Simulation summary

1. CdInPuBr6 [P-31c]: r²SCAN+rVV10 E_form -1.3 eV/atom
2. Ca2Ni3CuGa4 [P-4m2]: r²SCAN E_form -0.4 eV/atom
3. CsMgAuSe2 [Cmme]: r²SCAN+rVV10 E_form -1.1 eV/atom
4. Ba2Pt4CuGe3 [P-4m2]: r²SCAN E_form -0.7 eV/atom
5. PbTe2 [Pnnm]: r²SCAN+rVV10 E_form -0.2 eV/atom
6. Zr5Ru4Rh [P4/mmm]: r²SCAN E_form -0.7 eV/atom
7. C12H18O4 [Cc]: r²SCAN+rVV10 E_form -0.3 eV/atom
8. Nb3Rh2Ir [P4/mmm]: r²SCAN E_form -0.5 eV/atom
9. MgAu2Bi [P4/mmm]: r²SCAN E_form -0.3 eV/atom
10. YCuAu [P-6m2]: r²SCAN E_form -0.6 eV/atom
11. SrLaMnTiO6 [P1]: r²SCAN+U E_form -3.2 eV/atom
12. YScNiRh [F-43m]: r²SCAN E_form -0.6 eV/atom
13. HfPtAl2 [Cmcm]: r²SCAN E_form -0.9 eV/atom
14. AgAuBr3 [P-1]: r²SCAN+rVV10 E_form -0.2 eV/atom
15. Sc5Ga3 [C2/m]: r²SCAN E_form -0.6 eV/atom; vs experiment: Sc5Ga3 (P63/mcm): formation enthalpy -475.2 kJ/mol (powder, 298 K, direct synthesis calorimetry)
16. CsRbSeF6 [P3m1]: r²SCAN E_form -2.4 eV/atom
17. CsBaLaCl6 [P-31c]: r²SCAN+rVV10 E_form -2.7 eV/atom
18. Zr3NiGe2 [Pnma]: r²SCAN E_form -0.8 eV/atom
19. Zr2CoCuGe2 [P3m1]: r²SCAN E_form -0.6 eV/atom
20. (NH4)2ZnF4 [P2_1/c]: r²SCAN+rVV10 E_form -1.3 eV/atom
21. La2Cu3Ga2 [C2/m]: r²SCAN E_form -0.4 eV/atom
22. PdI2Br [Pmmn]: r²SCAN+rVV10 E_form -0.2 eV/atom
23. CaMg2Ga6 [P6/mmm]: r²SCAN E_form -0.2 eV/atom
24. Ba2AgHfS5 [Cmc21]: r²SCAN+rVV10 E_form -1.7 eV/atom
25. Hf3V8In [R3m]: r²SCAN E_form 0.0 eV/atom
26. KGe2Cl6 [C2/m]: r²SCAN+rVV10 E_form -1.2 eV/atom
27. Fe3NiAs8 [P2/m]: r²SCAN E_form -0.2 eV/atom
28. barium gadolinium tantalum oxide [C2/m]: r²SCAN E_form -3.4 eV/atom
29. Y2ZrSe5 [Cmcm]: r²SCAN+rVV10 E_form -1.8 eV/atom
30. Sc4AgP [F-43m]: r²SCAN E_form -0.7 eV/atom
31. AmMo2Si2C [P4/mmm]: r²SCAN E_form -0.4 eV/atom
32. Mo2Ga2Al7 [C2/m]: r²SCAN E_form -0.2 eV/atom